Calculated properties

Ti2PtPdGa2 in P-6m2 by TM -> calculated band gap 0.0 eV
Nb2VTiN2 in Imm2, #44 by DFT-r2SCAN -> crystallographic density Dx 6.749 g/cm3, nearest-neighbor distance averaged over all atoms 2.045 Å, unit-cell edge length a 4.116 Å, b 4.331 Å, cell length c 8.631 Å, average of the 3 shortest interatomic distances from the Nb site 2.098 Å
ZnMnLa6N2 in I4/mmm, #139, +2.4% biaxial strain in the (110) plane by DFT-PBEsol -> min. optical phonon freq. at Γ (imag. as negative) 27.60 cm-1
NiCu2W in Pmmm, #47 by SOGGA -> min. optical phonon freq. at Γ (imag. as negative) 86.53 cm-1
ZnMgS2 in P-4m2, #115 by PET-OMAD-S+D3(BJ) (machine-learned potential) -> mean κ_lat (T = 300 K) 15.14 W/(m K), κph(300 K) perpendicular to the c axis 16.38 W/(m K), κph ∥ c at 300 K 12.65 W/(m K), average κL at 300 K (isotopically pure) 15.68 W/(m K)
TiAg4GeS6 in P1, #1 by r2SCAN+SOC (remark: doubtful) -> electron effective mass 1.94 m_e
NbMg2O3 in C2/m, #12, on the lattice of Mg2VO3 by DFT-HSE06 (remark: doubtful: a missing or small moment may come from starting with too little spin, or none) -> calculated band gap 0.0 eV
Ti2ScB4 in Immm, #71 by PBEsol+DMFT -> largest lasting magnetic moment of any d shell in the paramagnetic regime 0.110 μ_B, largest unscreened (instantaneous) d-shell local moment 1.561 μ_B, mass enhancement factor 1.101
Tl2ICl in Amm2, #38 by rVV10 -> incompressibility 18 GPa
Al2LiHf3 in P4/mmm, #123 by PET-MAD-S 1.6 (machine-learned potential) (remark: without LO-TO splitting) -> ω_max(Γ) 418 cm-1
NbRbTe2 in P-6m2, #187 by PET-OMat-S (machine-learned potential) -> formation energy from the elements -0.6 eV per atom
TiHfSe2Te2 in P-3m1, #164, +0.5% uniaxial strain along [11-20] by rVV10 (remark: without LO-TO splitting) -> ω_max(Γ) 251 cm-1
MoPt2Ni in P4/mmm by DFT-HSE06 -> formation energy from the elements -0.1 eV per atom
TiWSi in I4mm by DFT-PBEsol -> cell volume per atom 15 Å³/atom
wolframite-type MoMgO4 in P2/c, #13, -1.2% biaxial strain in the (001) plane by DFT-r2SCAN -> strain energy 2.536 meV/atom, mean in-plane normal stress in the tension-positive convention -3.173 GPa
GdCuO2 in P63/mmc, -3% biaxial strain in the (0001) plane by PBEsol+D3 -> highest spin moment of any atom 6.974 μ_B
BaCdAl in I4/mmm by DFT-PBEsol -> second-order elastic constant C33 30.76 GPa, second-order elastic constant C44 14.88 GPa, Poisson's ratio from the Hill-averaged bulk and shear moduli 0.224, longitudinal acoustic velocity (polycrystalline average) 3.028 km s⁻¹, S-wave velocity of the polycrystalline material 1.806 km s⁻¹, θD from elastic constants 192.5 K
NiNb2O6 in C2/m by DFT-r2SCAN (remark: without LO-TO splitting) -> ω_max(Γ) 854 cm-1 [experiment: NiNb2O6 (columbite, orthorhombic, Pbcn): highest zone-centre phonon 882 cm⁻¹ (powder, 300 K, micro-Raman)]
Cu3Fe2 in I4/mmm, #139 by MACE-MPA-0 (machine-learned potential) -> second-order elastic constant C44 88.94 GPa, Poisson's ratio from the Hill-averaged bulk and shear moduli 0.333, longitudinal acoustic velocity (polycrystalline average) 5.016 km s⁻¹, S-wave velocity of the polycrystalline material 2.510 km s⁻¹, θD from elastic constants 366.5 K
PdKCsGe2 in P-6m2, #187 by DFT (LDA) -> Voigt–Reuss–Hill shear modulus 8.51 GPa, Young's modulus (Voigt–Reuss–Hill average) 22.60 GPa, Poisson's ratio from the Hill-averaged bulk and shear moduli 0.328
AlGa4P5 in I-4, #82 by DFT-HSE06 -> calculated minimum direct band gap 2.912 eV
CdAlB4 in Immm, on the lattice of MgAlB4 by DFT-r2SCAN -> electrical resistivity at 300 K 4 μΩ cm
AsRhF6 in R-3, #148 by N12 (remark: doubtful: it includes the strain energy of another functional's geometry) -> formation energy from the elements -1.8 eV per atom
Sr2Au4ZnAgAl4 in C2/m by PET-OMat-S (machine-learned potential) -> S-wave velocity of the polycrystalline material 1.889 km s⁻¹, θD from elastic constants 226.4 K
AgK4RbSb2 in R-3m, #166 by DFT-HSE06 -> cell volume per atom 39 Å³/atom
AlIn2AsSb2 in P3m1, #156, -1% biaxial strain in the (0001) plane by LC-ωPBE -> calculated band gap 4.6 eV
ScY3O6 in R-3, #148, +2% uniaxial strain along [11-20] by r2SCAN+D3(BJ) -> min. optical phonon freq. at Γ (imag. as negative) 104.3 cm-1, orientationally averaged electronic relative permittivity εr,∞ 3.864, directionally averaged long-wavelength refractive index 1.966
Cu2AgAu3 in P4/mmm, #123 by DFT (LDA) -> formation energy from the elements -0.1 eV per atom
PdTl2F3Br in Amm2, #38 by DFT-PBEsol -> harmonic mean of the directional hole effective masses 0.917 m_e, Voigt–Reuss–Hill shear modulus 8.13 GPa, Young's modulus (Voigt–Reuss–Hill average) 21.69 GPa, highest zone-center phonon frequency of the computed cell 498.4 cm-1, Poisson's ratio from the Hill-averaged bulk and shear moduli 0.334, longitudinal acoustic velocity (polycrystalline average) 2.146 km s⁻¹
GaMgTlI2Br4 in C2, #5 by DFT-r2SCAN -> harmonic mean of the directional hole effective masses 0.824 m_e
AlPd6Ta in P4/mmm, #123 by r2SCAN+D3(BJ) -> near-Fermi-level density of states (DOS, window half-width ≈ 0.2 eV) 0.137 states/eV per atom
SrBaTe2 in R3m, #160 by AK13 -> harmonic mean of the directional hole effective masses 0.606 m_e